Computed values

* low cristobalite (silicon(IV) oxide), (001) surface plane, 8.8 Å film: HSE06@PBE calculated VBM–CBM gap 5.6 eV; vs experiment: bulk SiO2 (phase not stated): band gap 9.0 eV (indirect)
* TiSn₃S₄Te₄ [C2/m]: TPSS calculated VBM–CBM gap 0.0 eV
* Bi2O2ClBr [P21/m], sheet, 2 layers: HSE06@PBE calculated VBM–CBM gap 3.3 eV
* platinum(IV) selenide (PtSe₂), freestanding sheet: DFT (PBE) calculated VBM–CBM gap 1.4 eV
* tungsten(IV) oxide (WO₂) [P6₃/mmc], freestanding sheet, 3 layers: DFT-LDA calculated VBM–CBM gap 1.1 eV
* wurtzite magnesium monoxide [P6₃mc], (11-20) surface plane, 6.6 Å film: HSE06@PBE calculated VBM–CBM gap 4.7 eV; vs experiment: bulk MgO (Fm-3m): band gap 7.8 eV
* Ga₄AlAsP₃Sb [Cm]: DFT (PBEsol) calculated VBM–CBM gap 0.7 eV
* ScNbGa2, (110) film, about 8 Å thick, with Ta for the outermost Nb: DFT (PBE) calculated VBM–CBM gap 0.0 eV
* SrCd2As2 [P-3m1], (10-11) surface, 3.4 Å film: HSE06@PBE calculated VBM–CBM gap 1.4 eV
* GaBP₂ [P-4m2]: DFT (PBEsol) calculated VBM–CBM gap 0.2 eV
* Mg₂Zn₃Te₅ [R3m], (010) surface plane, 6.6 Å film: HSE06+D3(BJ)-ATM calculated VBM–CBM gap 2.7 eV
* In2ScAlN4 [Cm], (010) surface, 8.6 Å film: HSEsol calculated VBM–CBM gap 2.0 eV
* In₂GaTe₃ [Immm]: PW91 calculated VBM–CBM gap 0.0 eV
* Ta₂WMoSi₈ [Cmm2], (010) surface plane, 4.0 Å film: DFT (PBE) calculated VBM–CBM gap 0.0 eV
* Pb₉Cd₃Se₄S₂Te₆ [C2/m]: GLLB-SC calculated VBM–CBM gap 1.1 eV
* gamma-phosphorus(V) nitride, (100) surface plane, 6.5 Å film: LAK calculated VBM–CBM gap 0.0 eV; vs experiment: P3N5 (amorphous): optical gap 5.1 eV (film, approximate value)